Computed values

[PET-OMAD-S (machine-learned potential)] Ge3C (P3m1): ΔEf = 0.50 eV/atom
[PBE+D3(BJ)] ZrMoS4 (P-6m2): ΔEf = -1.16 eV/atom
[rev-vdW-DF2] Mg2Sn3S4Se (Imm2) (remark: doubtful: it includes the strain energy of another functional's geometry): ΔEf = -0.83 eV/atom
[PBEsol] Cs2AuF4 (I4/mmm): ΔEf = -1.95 eV/atom
[PBEsol+D3(BJ)] MgZnAl4O8 (F-43m) (remark: doubtful: it includes the strain energy of another functional's geometry): ΔEf = -2.89 eV/atom
[MS2] CsCl-type LaZn (Pm-3m) (remark: doubtful: it includes the strain energy of another functional's geometry): ΔEf = -0.28 eV/atom [observed: formation enthalpy -60 kJ/mol (give or take 0.053, at 298 K, by solution calorimetry in tin)]
[revPBE] Ta2Zr2C3Si (R3m) (remark: doubtful: it includes the strain energy of another functional's geometry): ΔEf = -0.66 eV/atom
[PW91] GaAlN2 (Pna2_1) (remark: doubtful: it includes the strain energy of another functional's geometry): ΔEf = -1.11 eV/atom
[PBE] SnZn5S6 (P3m1) (remark: doubtful: it includes the strain energy of another functional's geometry): ΔEf = -0.70 eV/atom
[PBE] Ru4GeSi3 (R3): ΔEf = -0.50 eV/atom
[PBEsol] AuHg3 (Pm-3n): ΔEf = 0.07 eV/atom
[PBEsol] TiMoRu2 (P4/mmm): ΔEf = -0.27 eV/atom
[PET-OMat-S (machine-learned potential)] CeHfN2 (P4/mmm): ΔEf = -1.55 eV/atom
[PBEsol] CdZnO2 (P3m1): ΔEf = -1.21 eV/atom
[MACE-MPA-0 (machine-learned potential)] PbSrHf2O6 (P4/mmm): ΔEf = -3.12 eV/atom
[PET-OMat-S (machine-learned potential)] Ga3As2Sb (P3m1): ΔEf = -0.24 eV/atom